ordered Hf$_{0.5}$Ti$_{0.5}$Si$_{2}$ in F222 (uniaxial strain ε = -1% along [001]) was studied in DFT-PBE, where its computed E$_{gap}$ equals 0.00 eV. Within DFT-PBEsol, MgCdZn2O4 in P3m1 (+2% biaxial strain in the (11-20) plane, other dimensions held) is found to have a computed E$_{gap}$ of 0.48 eV. Pb3ZrTi2O9 in Cmmm was studied in LAK, where its computed E$_{gap}$ equals 2.69 eV. Within GW (G₀W₀@PBE), zinc-blende InP in F-43m (+0.5% biaxial strain in the (001) plane) is found to have a computed E$_{gap}$ of 0.84 eV. As measured, unstrained InP (zinc blende, F-43m) has a band gap of 1.34 eV (300 K). Within PBE0@PBE, SnWO$_{5}$ in Pm is found to have a computed E$_{gap}$ of 2.82 eV. beta-pyrochlore CsOs$_{2}$O$_{6}$ (biaxially strained by +3% in the (001) plane) was studied in revTPSS, where its computed E$_{gap}$ equals 0.00 eV. When unstrained CsOs2O6 (β-pyrochlore, Fd-3m) is measured, the band gap is 0 eV (a metal, no gap). Within DFT-HSE06, SbF3 in Pm-3m is found to have a computed E$_{gap}$ of 2.47 eV. In the lab, SbF3 (Ama2) shows an optical gap of 4.3 eV (UV-vis-NIR absorption edge). mercury(I) bromide (HgBr) in I4/mmm (uniaxial strain ε = +0.8% along [100]) was studied in HSE06@PBE, where its computed E$_{gap}$ equals 2.70 eV. Within DFT-PBE, SrNbO$_{3}$ in Cmcm is found to have a computed E$_{gap}$ of 0.00 eV. Within SCAN, tungsten triselenide (WSe$_{3}$) in P4/mbm is found to have a computed E$_{gap}$ of 0.37 eV. Within DFT (LDA), vacancy-ordered double perovskite cesium tin(IV) chloride in Fm$\bar{3}$m is found to have a computed E$_{gap}$ of 1.96 eV. In experiments on it, the optical gap is 4.89 eV (powder, diffuse reflectance). Within AM05, ScLuAl2O6 in P-3m1 is found to have a computed E$_{gap}$ of 3.86 eV.